Calculated properties

Compound	Symmetry	Case	Functional	Remark	Result	experimental value
YTiGa	P4/nmm	-	DFT-r2SCAN	-	bulk modulus B<sub>0</sub> 78 GPa	-
Al<sub>2</sub>AsP	R-3m, #166	-	DFT-PBEsol	-	C<sub>13</sub> 70.84 GPa; C<sub>33</sub> 151.1 GPa; C<sub>44</sub> 58.12 GPa; VRH Poisson's ratio 0.286; polycrystalline P-wave velocity 6.482 km/s; shear sound speed (polycrystalline) 3.549 km/s	-
TiW<sub>7</sub>	Pm-3, #200	-	DFT-PBE	-	heat of formation 0.09 eV atom⁻¹	-
GaBNAs	P-6m2, #187	under biaxial strain of -0.5% in the (0001) plane	PBE+D3(BJ)	-	calculated VBM–CBM gap 0.00 eV	-
rhombohedral GeTe	-	under biaxial strain of -1% in the (0001) plane	DFT-PBEsol	-	out-of-plane strain normal to (0001) 0.973 %	-
GaSrSiH	P3m1, #156	+2% biaxial strain in (0001), no Poisson relaxation	DFT-PBEsol	doubtful: the gap is so narrow that the bands may be inverted	hole effective mass m<sub>h</sub>* harmonically averaged over directions 0.566 mₑ	-
zinc blende BAs	-	-	PBE+D2	-	calculated direct band gap 3.301 eV	smallest direct gap 4.12 eV (298 K, ellipsometry)
Au2PdSn	P-6m2	-	DFT-PBEsol	-	volume per atom 20.3 Å³ per atom	-
galena (PbS)	Fm-3m	+3% biaxial strain in the (001) plane	DFT-PBEsol	-	strain energy per atom 20.35 meV/atom; average in-plane stress (σ<sub>xx</sub> + σ<sub>yy</sub>)/2 (tensile > 0) 3.954 GPa	-
Zn<sub>2</sub>SSe	P3m1, #156	-	DFT-PBEsol	-	bulk modulus B<sub>0</sub> 72 GPa	-
HgBaO<sub>2</sub>	R-3m, #166	under biaxial strain of -1.5% in the (0001) plane	PBE0@PBE	-	calculated direct band gap 4.934 eV	-
TaZr<sub>2</sub>B<sub>6</sub>	R-3m, #166	-	PET-OMAD-S (machine-learned potential)	-	heat of formation -0.98 eV atom⁻¹	-
cubic ReO<sub>3</sub>	Pm-3m, #221	under biaxial strain of -1% in the (111) plane	DFT-PBEsol	-	volume per atom 13.0 Å³ per atom	unstrained ReO3 (Pm-3m): volume 13.02 Å³/atom (diffraction)
LiLuO2	I41/amd	-	DFT-PBEsol	-	crystal density 7.566 g/cm³; average nearest-neighbor distance 2.189 angstrom; a-axis lattice constant 4.353 angstrom; cell parameter along the c axis 9.911 angstrom; average of the 6 shortest interatomic distances from the Lu site 2.206 angstrom	a = 4.37, c = 9.95 Å (tetragonal, α-LiFeO2 type, X-ray diffraction)
hexagonal TiB<sub>2</sub>	-	+2% biaxial strain in (0001), no Poisson relaxation	PET-OMat-S (machine-learned potential)	-	lowest ω<sub>opt</sub>(Γ) (< 0 if imaginary) 476.3 cm⁻¹	-
AlHf<sub>2</sub>	I4/mcm, #140	using the Hf<sub>2</sub>Ni cell parameters	DFT-PBE	-	density of states N(E) averaged over approximately E<sub>F</sub> ± 0.2 eV 0.879 states/eV per atom	-